Calculated properties

Se2 Sn1 in No. 205 by PBEsol -> lowest ω$_{opt}$(Γ) (< 0 if imaginary) 16.91 1/cm
Ge2 Sr1 in No. 166 by MACE-MPA-0 (machine-learned potential) -> lowest ω$_{opt}$(Γ) (< 0 if imaginary) 94.39 1/cm
Ca1 O2 in No. 71, at 10 GPa by PBEsol -> lowest ω$_{opt}$(Γ) (< 0 if imaginary) 256.4 1/cm
Al2 In2 P3 Sb1 in No. 38 by r2SCAN -> lowest ω$_{opt}$(Γ) (< 0 if imaginary) 54.63 1/cm, average lattice thermal conductivity at 300 K 20.32 W/(m·K), Tr(κ$_{L}$)/3 at 300 K with zero isotopic mass variance 20.46 W/(m·K)
Ba3Mg3AsN2H3 in R3 by HSE06 -> lowest ω$_{opt}$(Γ) (< 0 if imaginary) 50.56 1/cm
Cs1 Na1 Se1 in No. 187 by PBEsol -> lowest ω$_{opt}$(Γ) (< 0 if imaginary) 54.82 1/cm, ⟨ε$_{∞}$⟩ 4.164, mean long-wavelength refractive index 2.041
P2 Rb2 Si1 in No. 72 by r2SCAN -> lowest ω$_{opt}$(Γ) (< 0 if imaginary) 56.01 1/cm, ⟨ε$_{∞}$⟩ 4.928, mean long-wavelength refractive index 2.220
S5 Se1 Sn1 Ti2 in No. 156 by rVV10 -> lowest ω$_{opt}$(Γ) (< 0 if imaginary) 23.51 1/cm
Na1 Rb1 Te1 in No. 129 by SevenNet-0 (machine-learned potential) (remark: doubtful: it relaxed to a cell whose proportions differ from the given one's by over 8%) -> lowest ω$_{opt}$(Γ) (< 0 if imaginary) 43.99 1/cm
2H-CuAlO2 in P63/mmc, -2.4% biaxial strain in the (11-20) plane by r2SCAN -> lowest ω$_{opt}$(Γ) (< 0 if imaginary) 61.24 1/cm, ⟨ε$_{∞}$⟩ 5.285, mean long-wavelength refractive index 2.299 [expt.: unstrained CuAlO2 (R-3m): electronic permittivity 3.6 (single crystal, along c, refractive index from interference fringes)]
Mo1 S1 Se1 in No. 62 by PBEsol -> lowest ω$_{opt}$(Γ) (< 0 if imaginary) 95.61 1/cm
H2Cd2O3 in P-3m1 by r2SCAN+D3(BJ) -> lowest ω$_{opt}$(Γ) (< 0 if imaginary) 72.30 1/cm
TaNb3V4Al4 in Pmm2, +1% biaxial strain in the (001) plane by r2SCAN -> lowest ω$_{opt}$(Γ) (< 0 if imaginary) 93.90 1/cm
Ag6 Zn1 in No. 12 by PBEsol -> lowest ω$_{opt}$(Γ) (< 0 if imaginary) 68.95 1/cm
TlSe-type InGaTe2 in I4/mcm by vdW-DF3-opt1 (remark: doubtful) -> lowest ω$_{opt}$(Γ) (< 0 if imaginary) -30.46 1/cm
Cu1 Na5 Sb2 in No. 166 by PET-OMat-S+D3(BJ) (machine-learned potential) -> lowest ω$_{opt}$(Γ) (< 0 if imaginary) 37.40 1/cm, average lattice thermal conductivity at 300 K 0.783 W/(m·K), κ$_{L}$ (⊥ c, 300 K) 0.782 W/(m·K), phonon thermal conductivity along the c-axis at 300 K 0.785 W/(m·K), Tr(κ$_{L}$)/3 at 300 K with zero isotopic mass variance 0.783 W/(m·K)
Ga1 Hf2 Sb3 in No. 115, at 4.5 GPa by r2SCAN -> lowest ω$_{opt}$(Γ) (< 0 if imaginary) 81.92 1/cm
Cu1 Ni4 Rh3 in No. 123, on the lattice of Rh3CuAl4 by r2SCAN -> lowest ω$_{opt}$(Γ) (< 0 if imaginary) 82.51 1/cm
Cu2 Fe1 Ga4 in No. 139, on the lattice of FeCu2Al4 by HSE06 (remark: doubtful: the cells may be in different spin or electronic states, so their differences needn't come from the stated change) -> lowest ω$_{opt}$(Γ) (< 0 if imaginary) 61.33 1/cm
Ac1 Cs1 Se1 Te1 in No. 160, -2.4% uniaxial strain along [0001], other dimensions held by r2SCAN -> lowest ω$_{opt}$(Γ) (< 0 if imaginary) 52.43 1/cm
Cs4 P2 Zn1 in No. 166, +0.8% biaxial strain in the (0001) plane by PBEsol -> lowest ω$_{opt}$(Γ) (< 0 if imaginary) 31.54 1/cm
As1 B4 N2 P1 in No. 156, at 12 GPa by HISS -> lowest ω$_{opt}$(Γ) (< 0 if imaginary) 144.2 1/cm
As1 Nb1 Zr1 in No. 139, -1.6% biaxial strain in the (001) plane by PBEsol -> lowest ω$_{opt}$(Γ) (< 0 if imaginary) 115.3 1/cm
Au1 Cu3 N1 in No. 221 by PET-OMAD-S (machine-learned potential) -> lowest ω$_{opt}$(Γ) (< 0 if imaginary) 113.7 1/cm